How well do first-principles methods describe La2Fe2O3S2 (I4/mmm)?

Lattice constant c. In the lab it is 17.879 Å (anti-Sr2MnO2Mn2Sb2 type, tetragonal, 300 K, powder X-ray diffraction) and 17.88 Å (powder, 295 K, combined X-ray and neutron Rietveld refinement). Calculations give 17.99 Å with r²SCAN and 17.62 Å with GGA-PBEsol.

Lattice constant a. In the lab it is 4.045 Å (tetragonal layered oxychalcogenide, 290 K, neutron powder diffraction), 4.035 Å (anti-Sr2MnO2Mn2Sb2 type, tetragonal, 1.8 K, neutron powder diffraction) and 4.042 Å (powder XRD). Calculations give 4.026 Å with r²SCAN and 3.941 Å with GGA-PBEsol.